1. Pd₃Au₃Sn₂ (R-3m): revTPSS (remark: doubtful: it includes the strain energy of another functional's geometry) formation energy -0.30 eV/atom
2. Ti₄PdPt₃Si₄ (P-43m): PBEsol (remark: doubtful) static dielectric constant 23.5
3. Zn₂ZrGeO₆ (R3): rigid-ion Morse (force field) elastic constant C44 110.7 GPa
4. Y₂PTe₂Se (P-3m1): r²SCAN density of states within about 0.2 eV of the Fermi level 1.164 states/eV per atom
5. GdPr2Ga12 (Immm): PBE+U formation energy -0.40 eV/atom
6. Ti (Fm-3m): revPBE elastic constant C44 60.47 GPa
7. ScGa₃Al₄N₈ (Pm): PBEsol density 4.374 g/cm³, mean distance to the nearest neighbour 1.913 Å, lattice constant a 5.524 Å, lattice constant b 3.185 Å, lattice constant c 10.23 Å, β of the conventional cell 90.26 °
8. Pb₂HfRuO₆ (C2/m): PBE formation energy -1.72 eV/atom
9. Sb (elemental antimony) (P6₃/mmc): LDA (remark: doubtful: it includes the strain energy of another functional's geometry) energy relative to the Pm-3m structure 234.1 meV/atom
10. CuPt-ordered In₂PAs (R3m): PBEsol lowest optical phonon at the zone centre (negative if imaginary) 46.28 cm⁻¹
11. AgInCl2 (R-3m): PBE (remark: doubtful: it includes the strain energy of another functional's geometry) formation energy -0.62 eV/atom
12. Y2PTe2S (P-3m1), at 4 GPa: r²SCAN density of states within about 0.2 eV of the Fermi level 0.842 states/eV per atom
13. FePtPd₃Ni₃ (P-4m2), shear strain of +0.75% between the [001] and [100] directions: SevenNet-0 (machine-learned potential) energy relative to the unstrained cell 0.162 meV/atom, shear stress 0.513 GPa
14. O'3-NaNiO2 (C2/m): PBE bulk modulus 108 GPa; vs experiment: bulk modulus 119.6 GPa (monoclinic Jahn-Teller distorted layered, 290 K, high-pressure neutron powder diffraction)
15. HfV3O8 (P-4m2): PBEsol net magnetic moment 0.25 μB/atom
16. BaNi₄PbSi₂ (P-6m2): SevenNet-0 (machine-learned potential) elastic constant C44 15.64 GPa, Poisson's ratio (Hill average) 0.346, longitudinal speed of sound in a polycrystal 3.690 km/s, transverse speed of sound in a polycrystal 1.791 km/s, elastic Debye temperature 228.2 K